First-principles data

Ta3MgC4 (I4/mmm); DFT (PBEsol); total magnetic moment per atom: 0.00 μ_B/atom
MoCaSiN4 (I-4); DFT (PBE); total magnetic moment per atom: 0.00 μ_B/atom
CsAsF4 (P-421m); r2SCAN meta-GGA; V/N: 21.5 Å³ per atom [experiment: CsAsF4 (P21): volume 21.10 Å³/atom (diffraction)]
LiTcAs (P4/nmm); r2SCAN meta-GGA; ΔH_f: -0.35 eV atom⁻¹
VK4I6 (Im-3m); r²SCAN+rVV10; D_calc: 3.39 g/cm3; energy relative to the most stable decomposition products: 63 meV/atom; cohesive energy E_c: 2.98 eV atom⁻¹
Al2Ti6H (Fm-3m); r2SCAN meta-GGA; total magnetic moment per atom: 0.00 μ_B/atom
PmNdN2 (R-3m); HSE06 hybrid DFT (remark: 4f levels left out); calculated minimum direct band gap: 0.67 eV
RbH2PO4 (P21/c); r2SCAN meta-GGA; V/N: 9.6 Å³ per atom [experiment: RbH2PO4 (Fdd2): volume 13.04 Å³/atom (diffraction)]
Rb2IBr (R-3m); r²SCAN+rVV10; V/N: 44.2 Å³ per atom
SnIrZr (P-62c); r2SCAN meta-GGA; ΔH_f: -0.83 eV atom⁻¹
Y5NiGaPb (Fmmm); r2SCAN meta-GGA (remark: the magnetic order is undecided); maximum atomic magnetic moment μ_max: 0.08 Bohr magnetons; μ_0M: 0.01 T; absolute spin polarisation at the Fermi level: 0.0 %; energy of the lowest non-ferromagnetic order relative to the ferromagnetic state: 2 meV per magnetic atom
WReAl2 (P4mm); r2SCAN meta-GGA; shear modulus μ: 155.9 GPa; Young's modulus: 378 GPa
LiB (P63/mmc); r2SCAN meta-GGA; B_0: 72 GPa [experiment: bulk modulus 48 GPa]
In2Au7Pt (C2/m), spin-paired calculation; r2SCAN meta-GGA; D_calc: 16.71 g/cm3; cohesive energy E_c: 3.59 eV atom⁻¹; total DOS at the Fermi energy: 0.258 per eV per atom
Al2Pt5Si (Pbam); DFT (PBE); total magnetic moment per atom: 0.00 μ_B/atom
ZrNI (P-3m1); r2SCAN meta-GGA; total magnetic moment per atom: 0.00 μ_B/atom